{"formula": "TiCr2NbO8 (titanium chromium niobium oxide)", "sg": "C222", "case": "at the lattice parameters of TiV2NbO8", "xc": "HSE06", "net spin moment [μB/atom]": 0.42}
{"formula": "NiMo8 intermetallic", "sg": "I4/mmm", "xc": "PET-OMat-S (machine-learned potential)", "C44 [GPa]": 52.18, "Poisson's ratio νH in the Hill approximation": 0.377, "polycrystalline longitudinal sound velocity [km s⁻¹]": 5.637, "speed of sound (shear waves, polycrystal) [km s⁻¹]": 2.502, "Debye temperature from elastic constants [K]": 338.5}
{"formula": "ZnTiLa2Sb2O2", "sg": "P-4m2", "xc": "SevenNet-l3i5 (machine-learned potential)", "bulk modulus B0 [GPa]": 62}
{"formula": "C16H10ZnN4O2", "sg": "P-1", "case": "ε_[100] = +1.2%, uniaxial", "xc": "GAM", "calculated band-gap energy [eV]": 2.58}
{"formula": "ZnAu2SiS2Te2", "sg": "C2", "xc": "PET-MAD-S 1.6 (machine-learned potential)", "volume per atom [A^3/atom]": 24.7}
{"formula": "CaCuO2 (calcium copper oxide)", "sg": "Cmmm", "case": "ε_[001] = +1.5%, uniaxial", "xc": "HSE06", "volume per atom [A^3/atom]": 11.9}
{"formula": "Fe2CoNiGe8 (iron cobalt nickel germanide)", "sg": "Immm", "case": "-0.8% (010) biaxial strain", "xc": "HSE06", "net spin moment [μB/atom]": 0.13}
{"formula": "Rb2KAg3Sb2", "sg": "R-3m", "xc": "PBEsol", "formation energy [eV atom⁻¹]": -0.29}
{"formula": "Sr2HfTiO6 (strontium hafnium titanium oxide)", "sg": "I4/m", "xc": "r2SCAN", "volume per atom [A^3/atom]": 12.8}
{"formula": "Ag2PdHg2Cl8 (silver palladium mercury chloride)", "sg": "C2/m", "xc": "r²SCAN+rVV10", "calculated band-gap energy [eV]": 1.03}
{"formula": "Sc2Ga4AlInO12", "sg": "C2", "xc": "PBEsol", "remark": "doubtful", "harmonic mean of the directional hole effective masses [m₀]": 2.376}
{"formula": "Nb3CrAl2B2 (niobium chromium aluminum boride)", "sg": "P3m1", "case": "at the lattice parameters of Nb3CrAl2C2", "xc": "HSE06", "electronic DOS in a window of about ±0.2 eV centered on the Fermi energy [states/eV per atom]": 0.371}
{"formula": "Sc3CoAg2 intermetallic", "sg": "P4/mmm", "case": "+0.75% (001) biaxial strain", "xc": "PBEsol", "a-axis length [angstrom]": 3.207, "c-axis lattice parameter [angstrom]": 10.40, "ρ_calc [g/cm3]": 6.359, "nearest-neighbor distance averaged over all atoms [angstrom]": 2.818, "min. Co–1NN distance [angstrom]": 2.712, "longest Co bond length in the first coordination shell [angstrom]": 2.712}
{"formula": "Mg2Cd8S6TeSe3", "sg": "Pm", "case": "at 6 GPa", "xc": "PBEsol", "CBM effective mass [m₀]": 0.13}
{"formula": "L12-ordered AgCu3", "xc": "BLYP", "formation energy [eV atom⁻¹]": 0.08}
{"formula": "Tl-2212 (Tl2Cu2CaBa2O8)", "case": "at a pressure of 4 GPa", "xc": "PBEsol", "electronic DOS in a window of about ±0.4 eV centered on the Fermi energy [states/eV per atom]": 0.154}
{"formula": "C28H30O2S2", "sg": "P-1", "case": "at a pressure of 4 GPa", "xc": "HSE06+D3", "a-axis length [angstrom]": 4.548, "lattice constant b [angstrom]": 7.536, "c-axis lattice parameter [angstrom]": 14.28, "ρ_calc [g/cm3]": 1.586, "nearest-neighbor distance averaged over all atoms [angstrom]": 1.163, "min. O–1NN distance [angstrom]": 1.215, "measured": "C28H30O2S2 (P-1): a = 5.118, b = 7.873, c = 15.815 Å (single crystal, 293 K, single-crystal X-ray diffraction, on the paper's own axes)"}
{"formula": "PdPbBr6", "sg": "R-3m", "xc": "BEEF-vdW", "remark": "doubtful: the gap is so narrow that the bands may be inverted", "harmonic mean of the directional hole effective masses [m₀]": 0.661}
{"formula": "Ge4Sb2Te7", "sg": "R-3m", "xc": "r²SCAN+rVV10", "a-axis length [angstrom]": 4.234, "c-axis lattice parameter [angstrom]": 72.68, "ρ_calc [g/cm3]": 6.302, "nearest-neighbor distance averaged over all atoms [angstrom]": 2.969, "measured": "a = 4.207, c = 72.79 Å (trigonal), density = 6.408 g/cm³ (trigonal, calculated from lattice parameters)"}
{"formula": "TiFe4Ir intermetallic", "sg": "F-43m", "xc": "vdW-DF-cx", "net spin moment [μB/atom]": 1.11}
{"formula": "NiZnAs (nickel zinc arsenide)", "sg": "Pmn21", "xc": "MS1", "remark": "doubtful: it includes the strain energy of another functional's geometry", "formation energy [eV atom⁻¹]": -0.18}
{"formula": "Pb5Se2I6", "sg": "C2/m", "xc": "r²SCAN+rVV10", "average Se-site bond length (4 nearest neighbors) [angstrom]": 2.863}
{"formula": "AlGeNO2", "sg": "Imma", "xc": "PBEsol", "volume per atom [A^3/atom]": 9.4}
{"formula": "Heusler Co2MnSi", "sg": "Fm-3m", "xc": "r2SCAN", "electronic DOS in a window of about ±0.2 eV centered on the Fermi energy [states/eV per atom]": 0.279, "average Fermi velocity [10⁵ m/s]": 5.636, "spin polarization ratio near the Fermi energy [%]": 99.04, "largest on-site spin moment [Bohr magnetons]": 3.149, "measured": "ordered moment = 3.57 μB (Heusler, for Mn)"}
{"formula": "Ru6Cu2IrCo6 intermetallic", "sg": "Cm", "case": "ε_[001] = -1.6%, uniaxial", "xc": "HISS", "remark": "not the ground state", "net spin moment [μB/atom]": 1.47}
{"formula": "NaNbF3 (sodium niobium fluoride)", "sg": "Imma", "xc": "LDA", "remark": "doubtful: a missing or small moment may come from starting with too little spin, or none", "electronic DOS in a window of about ±0.2 eV centered on the Fermi energy [states/eV per atom]": 0.646}
{"formula": "TaRuPd4 intermetallic", "sg": "F-43m", "case": "at the lattice parameters of TaRuNi4", "xc": "MS-B86bl", "electronic DOS in a window of about ±0.2 eV centered on the Fermi energy [states/eV per atom]": 0.762}
{"formula": "cadmium oxide (CdO)", "sg": "Fm-3m", "xc": "LDA", "volume per atom [A^3/atom]": 12.7, "measured": "volume = 12.95 Å³/atom (diffraction)"}
{"formula": "TaMoSi2C4", "sg": "P3m1", "case": "at 4 GPa", "xc": "HSE06", "calculated band-gap energy [eV]": 0.00}
{"formula": "Ce3Ni2B2N3", "sg": "I4/mmm", "case": "+1% biaxial strain in the (001) plane", "xc": "HISS", "calculated band-gap energy [eV]": 0.00}
{"formula": "B11 AuTi", "case": "ε_[001] = +0.8%, uniaxial", "xc": "SCAN", "electronic DOS in a window of about ±0.2 eV centered on the Fermi energy [states/eV per atom]": 0.501, "average Fermi velocity [10⁵ m/s]": 4.213, "strain-induced change in total energy [meV/atom]": 0.548, "longitudinal stress in uniaxial tension (+) or compression (−) [GPa]": 1.437}
{"formula": "Zn4C (zinc carbide)", "sg": "Pm-3m", "xc": "HSE06", "electronic DOS in a window of about ±0.2 eV centered on the Fermi energy [states/eV per atom]": 0.302}